Calculated properties

[PBEsol] Ga5P2As3 (Imm2), (100) surface, 3.9 Å film: IP = 5.35 eV
[HSE06@PBE] Ge2N2O (Cmc21), (010)-oriented surface, film thickness 8.8 Å: IP = 7.46 eV
[PBEsol] TiZrHfSe6, 2D form: IP = 5.43 eV
[r2SCAN] vacancy-ordered double perovskite Rb2TeCl6 (Fm-3m), (111)-oriented surface, film thickness 12.2 Å: IP = 6.41 eV
[HSE06] SnGeSe2, 2D form (remark: doubtful): IP = 4.81 eV
[HSEsol] GeBi2Te4 (R-3m), 2D form, 1L: IP = 5.59 eV
[rev-vdW-DF2] orthorhombic SnSe (Pnma), 2D form, layer count 3: IP = 4.53 eV [lab value: SnSe (orthorhombic (GeS-type, Pnma)): ionisation energy = 4.92 eV ((100) face, XPS secondary cut-off)]
[r²SCAN+D3(BJ)-ATM] tetragonal HfO2, (100)-oriented surface, film thickness 3.6 Å: IP = 6.43 eV